First-principles data

hexagonal PtBa (P6_3/mmc) by LDA -> theoretical band gap 0.00 eV
tetragonal RuRh3Al4 (P4/mmm) by r2SCAN -> density of states within about 0.2 eV of the Fermi level 0.203 states/eV per atom
LaInO (P4/nmm) by PBEsol -> theoretical band gap 0.00 eV
orthorhombic BaSr2S3 (Immm) by N12 -> formation energy -1.96 eV per atom
tetragonal GaAlN2 (P4/mmm), ε_[100] = -3%, uniaxial by PBEsol -> lowest optical phonon at the zone centre (negative if imaginary) 230.6 cm⁻¹, mean electronic relative permittivity 6.373, mean lattice thermal conductivity at 300 K 27.50 W/(m K), lattice thermal conductivity across the c axis at 300 K 30.20 W/(m K), lattice thermal conductivity along the c axis at 300 K 22.10 W/(m K), mean lattice thermal conductivity at 300 K with a single isotope of each element 27.71 W/(m K); vs experiment: Al0.5Ga0.5N (alloy, P63mc): electronic permittivity 4.4 (film, in the basal plane, infrared ellipsometry)
monoclinic In2Ga2TeSeS2 (Cm) by rVV10 -> theoretical band gap 0.22 eV
Pt3CuAl2 (P3m1) by PBEsol -> volume 14.5 Å³ per atom
rhombohedral CsKBr2 (R-3m), P = 3 GPa by HSE06 -> theoretical smallest direct gap 5.854 eV
hexagonal RbYS2 (P6_3/mmc), +2.25% (10-10) biaxial strain, out-of-plane dimension fixed by PBEsol -> theoretical band gap 2.22 eV; vs experiment: RbYS2 (R-3m): band gap 4.04 eV (doped, band edge in photoluminescence excitation)
tetragonal Cd4SSeTe2 (P-42m), shear strain of +4.5% between the [001] and [100] directions by LDA -> energy relative to the unstrained cell 3.895 meV/atom, shear stress 0.941 GPa
rhombohedral ScZn2SbO6 (R3), ε_[0001] = +2.4%, uniaxial by r2SCAN -> static dielectric constant 19.1
tetragonal BaCa2PBi (P4mm) by PBEsol -> lowest optical phonon at the zone centre (negative if imaginary) 55.10 cm⁻¹
tetragonal Cd4SnS5 (I4/mmm) by HSEsol -> theoretical band gap 0.00 eV
cubic LaAl (Pm-3m), at the lattice parameters of YAl by rSCAN -> theoretical band gap 0.00 eV; vs experiment: unstrained LaAl (Cmcm): band gap 0 eV (a metal, no gap)
tetragonal CdTi2Mo (P4/mmm) by r2SCAN -> volume 17.2 Å³ per atom
trigonal CsNaMoCl6 (P312), +1.2% equibiaxial strain in (0001) by r2SCAN (remark: without LO-TO splitting) -> highest zone-center phonon 324 cm⁻¹